DFT results

When a (0001)-oriented surface of hexagonal Ba3Ga5 (P63/mmc, hexagonal) is calculated with DFT (r2SCAN), the work function Φ is 2.07 eV.

We ran r2SCAN+rVV10 on rhombohedral LiSb2Te4 (R-3m, rhombohedral) and found that its interlayer slip barrier per unit area is 1.61 meV/Å² and its sliding energy barrier (higher value if there are two interlayer gaps) is 1.61 meV/Å².

When monoclinic TiV6Mo3 (P21/m, monoclinic) is calculated with DFT (r2SCAN), the theoretical density is 7.44 g/cm^3, the ΔE vs. competing phases is 29 meV/atom, the atomization energy per atom is 5.03 eV atom⁻¹ and the density of states at the Fermi energy is 1.03 per eV per atom.

We ran DFT (r2SCAN) on orthorhombic CdZn2S3 (Cmc21, orthorhombic) and found that its cell volume per atom is 21.3 A^3/atom.

When orthorhombic trinickel boride (Pnma, orthorhombic) is calculated with RPBE, the H adsorption energy (RPBE) is -0.49 eV.

When a (1 0 0)-oriented surface of cubic ordered Sn0.125Si0.875 (P-43m, cubic) is calculated with DFT (r2SCAN) (remark: may be polar), the surface energy per unit area is 1.29 J m-2.

We ran r2SCAN+rVV10 on the neutral v_Sr defect in double perovskite Sr2ScSbO6 (P21/c, monoclinic) and found that its change in total supercell magnetisation on introducing a vacancy is 1.83 Bohr magnetons.

When tetragonal SrPd2As2 (I4/mmm, tetragonal) is calculated with r2SCAN+rVV10, the calculated band-gap energy is 0.00 eV. Experiment gives it a band gap of 0 eV (a metal, no gap).

When tetragonal Zr4Fe4Si7 (I4/mmm, tetragonal) is calculated with DFT (r2SCAN), the net magnetic moment μ is 0.00 μ_B/atom.

We ran G0W0 with spin-orbit coupling on Sr8Bi5Cl (I-4) and found that its calculated band-gap energy is 0.78 eV.

When orthorhombic ZnSiAsP (I212121, orthorhombic) is calculated with hybrid DFT (HSE06), the calculated minimum direct band gap is 1.86 eV.

We ran DFT (r2SCAN) on interstitial He in ScFeC2 (P4/nmm) and found that its change in total magnetization of the cell upon insertion of one He atom is 0.69 Bohr magnetons.

When MnFe3Si4 (R3) is calculated with DFT (r2SCAN), the degree of elongation of the equilibrium particle shape is 1, the flatness of the crystal's equilibrium form is 1.01, the weighted surface energy γ̄ (Wulff shape) is 1.97 J m-2, the energy of formation for a particle 5 nanometres in size is -0.113 eV atom⁻¹ and the ECS sphericity is 0.96.

When MnCo3Al4 (I4/mmm) is calculated with DFT (r2SCAN), the compression modulus is 132 GPa.

We ran DFT (r2SCAN) on monoclinic ordered Sn0.5Ge0.5Te (Pm, monoclinic) and found that its net magnetic moment μ is 0.00 μ_B/atom.

We ran DFT (r2SCAN) on cubic Cu7AsS6 (P213, cubic) and found that its electron DOS mass is 0.35 m_0, its hole density-of-states effective mass is 9.31 m_0, its minimum interband spacing to the next-higher band over near-edge electron states is 1.25 eV, its m*_e along the lightest axis is 0.40 m_0, its electron effective mass in the heaviest direction is 0.40 m_0 and its energy separation between the CBM and the opposite-spin conduction band edge is 0.00 eV.